Simulation summary

B3PW91 run on monoclinic gallium(III) oxide, -2% isotropic strain within the (001) plane finished: theoretical smallest valence-to-conduction band gap at the same k-point = 4.676 eV [lab value: unstrained Ga2O3 (β, C2/m): smallest direct gap 4.9 eV (ARPES)]
PBEsol run on B1 barium telluride, +1.5% isotropic strain within the (110) plane finished: atomic volume = 43 Å3/atom [lab value: unstrained BaTe (Fm-3m): volume 42.62 Å³/atom (diffraction)]
vdW-DF3-opt1 run on wurtzite-derived Zn2PN3 finished: atomic volume = 10 Å3/atom
PBEsol run on L21 SnCo2Sc finished: a-axis length = 6.117 Å, ρ_calc = 8.169 g/cc, ⟨dNN⟩ = 2.649 Å [lab value: a = 6.19 Å (298 K)]
vdW-DF-C09 run on ZrTiCl4F2 [I4/mmm] (remark: doubtful: it includes the strain energy of another functional's geometry) finished: ZrTiF6–ZrTiCl6 mixing energy (Fm-3m endmembers as reference) = -18.83 meV per atom
MACE-MPA-0 (machine-learned potential) run on Pt3ZnGa2 [P4/mmm] finished: lowest Γ-point phonon frequency excluding acoustic modes (imaginary reported as negative) = 45.55 cm-1
HISS+SOC run on strontium nitride iodide [P63/mmc], at a pressure of 0.5 GPa finished: theoretical E_gap = 3.3 eV
LDA run on ScNiAs [F-43m] finished: compression modulus = 140 GPa
r2SCAN run on Cu2HgGeS2Se2 [C2] finished: a-axis length = 12.11 Å, b-axis lattice constant = 5.641 Å, c-axis length = 5.654 Å, ρ_calc = 6.011 g/cc, ⟨dNN⟩ = 2.341 Å, conventional-cell β = 117.1 degrees
SevenNet-l3i5 (machine-learned potential) run on Sr2SiGeN4 [I-4] finished: atomic volume = 14 Å3/atom
HISS run on TiPbF6 [Fm-3m], +3% [001] uniaxial strain, lateral dimensions fixed finished: theoretical smallest valence-to-conduction band gap at the same k-point = 6.216 eV
PET-OMat-S (machine-learned potential) run on ZnGePAs [Cc] finished: compression modulus = 65 GPa